Calculations on Ti2PbSi (space group Pmn21) (on the lattice of Zr2PbSi) with GGA-PBE yield a mean distance to the nearest neighbour of 2.672 Å and a mean distance from the Ti site to its first shell of neighbours of 2.790 Å. Calculations on PbSi5C6 (space group No. 156) with GGA-PBE yield a volume of 11.7 Å³ per atom. With SCAN, we obtain for TiVN2 (space group No. 25) a formation energy of -1.45 eV per atom. With PET-MAD-S 1.6 (machine-learned potential), we obtain for InGaAlAs3 (space group No. 156) a formation energy of -0.46 eV per atom. With r2SCAN+D3(BJ), we obtain for Zr3TiGaAl3 (space group Pm) a density of states at the Fermi level of 0.649 states/eV per atom. With PET-OMat-S (machine-learned potential), we obtain for Cs4V2S5 (space group No. 8) ((010) in-plane biaxial strain of -2.4%) a volume of 42.1 Å³ per atom. Calculations on ZrSi2 (space group No. 63) ((001) in-plane biaxial strain of +1.2%) with GGA-PBE yield a volume of 17.1 Å³ per atom. As measured, unstrained ZrSi2 (Cmcm) has a volume of 16.79 Å³/atom (diffraction). With PET-OMat-S (machine-learned potential), we obtain for PtCoSi4 (space group R-3m) a lowest optical phonon at the zone centre (negative if imaginary) of 81.60 cm⁻¹. Calculations on SrCdBiF (space group No. 129) with GLLB-SC yield an electron effective mass of 0.19 electron masses. With WC, we obtain for Hf2Ti5N7 (space group C2/m) (C2/m order with 48% unlike pairs) (remark: doubtful: it includes the strain energy of another functional's geometry) an energy relative to the C2/m order with 52% unlike pairs of -1.448 meV/atom. Calculations on ordered Mg0.5Zn0.5SiN2 (space group No. 7) (uniaxially strained by -1.2% along [010]) with GGA-PBEsol yield an electron effective mass of 0.34 electron masses. With GGA-PBEsol, we obtain for Na2CdSnSe4 (space group No. 12) ((010) in-plane biaxial strain of -1.5%) an energy relative to the unstrained cell of 2.903 meV/atom and a mean in-plane stress, positive in tension of -1.250 GPa. Calculations on delta-NbN with PW91 (remark: doubtful) yield a density of states within about 0.2 eV of the Fermi level of 0.459 states/eV per atom. Calculations on α-Si3N4 ((0001) in-plane biaxial strain of +0.5%) with GFN1-xTB (tight binding) (remark: doubtful) yield a hole mass (harmonic mean over directions) of 2.507 m_e. Calculations on CoCuIn2 (space group No. 187) (pressure: 9 GPa) with revPBE yield a density of states within about 0.2 eV of the Fermi level of 0.652 states/eV per atom, a spin polarisation near the Fermi level of -27.06 % and a largest spin moment on one atom of 0.733 μB. With r²SCAN, we obtain for NbMo5N6 (space group C2/m) (+1.5% uniaxial strain along [001]) a lattice constant a of 12.45 Å, a lattice constant b of 2.852 Å, a lattice constant c of 7.676 Å, a density of 8.889 g/cm³, a mean distance to the nearest neighbour of 2.167 Å and a shortest distance from Mo to its first shell of neighbours of 2.153 Å. Calculations on Nb2S3Te (space group P3m1) with r2SCAN+rVV10 yield a density of states within about 0.2 eV of the Fermi level of 0.954 states/eV per atom. With GFN1-xTB (tight binding), we obtain for NbW3S7Se (space group No. 156) a lowest optical phonon at the zone centre (negative if imaginary) of 13.71 cm⁻¹. With GGA-PBE, we obtain for YTaFe4 (space group No. 187) (spin-unpolarized) a density of states within about 0.4 eV of the Fermi level of 1.615 states/eV per atom and an energy relative to the ferromagnetic start of 134.5 meV per Fe atom. With r²SCAN, we obtain for TiWO5 (space group No. 38) ((010) in-plane biaxial strain of -1.2%) a density of states within about 0.2 eV of the Fermi level of 0.050 states/eV per atom, an energy relative to the unstrained cell of 5.786 meV/atom and a mean in-plane stress, positive in tension of -6.138 GPa. Calculations on TiTaO4 (space group No. 115) with GGA-PBE yield a magnetic moment of 0.15 μB per atom. Calculations on 2H-WSe2 with optB88-vdW yield a lowest optical phonon at the zone centre (negative if imaginary) of 23.11 cm⁻¹. Calculations on MnFe4SiP2 (space group No. 140) with GGA-PBE yield a largest spin moment on one atom of 1.720 μB. With Tersoff (force field), we obtain for GeSi5 (space group Imm2) (at 8 GPa) a volume of 19.0 Å³ per atom.